First-principles data

* C₄MnNS₅ in #15: rVV10 hole mass (harmonic mean over directions) 2.547 m_e
* MnMg₃N₂O in #123: DFT (PBEsol) formation energy -1.15 eV/atom
* CSe₂ in #205, at 4 GPa: rVV10 computed band gap 1.62 eV
* Ca₆Ba in #148: DFT (PBEsol) lattice constant a 16.44 Å, lattice constant c 3.794 Å, density 2.119 g/cm³, mean distance to the nearest neighbour 3.748 Å
* SnGeSi₄N₈ in #6: r2SCAN meta-GGA lattice constant a 7.825 Å, lattice constant b 3.014 Å, lattice constant c 7.909 Å, density 4.243 g/cm³, mean distance to the nearest neighbour 1.758 Å, β of the conventional cell 119.3 °
* CdPb₆S₇ in #139, +0.5% biaxial strain in the (001) plane: HSE06 hybrid DFT computed band gap 1.25 eV
* Zn2GeSiN4 in I-42m: HSE06 hybrid DFT computed band gap 3.23 eV
* Sc2Pd6B in Fm-3m: r2SCAN meta-GGA (remark: doubtful: the average over energy may be far from the value at the Fermi level itself, and can even change the other way) density of states within about 0.2 eV of the Fermi level 0.685 states/eV per atom
* montroydite (HgO): r²SCAN+D3(BJ) computed band gap 1.37 eV; vs experimental value: band gap 2.2 eV (at an unstated temperature)
* Zn₂Mg₂STe₃ in #160: DFT (PBEsol) elastic constant C33 86.46 GPa, elastic constant C44 13.55 GPa, Poisson's ratio (Hill average) 0.339, longitudinal speed of sound in a polycrystal 3.871 km/s, transverse speed of sound in a polycrystal 1.909 km/s, elastic Debye temperature 210.0 K
* Mg6Si2NF in Fm-3m: PET-MAD-S 1.6 (machine-learned potential) volume 15.3 Å³/atom
* Sn₅Si₃ in #115: r2SCAN meta-GGA volume 28.9 Å³/atom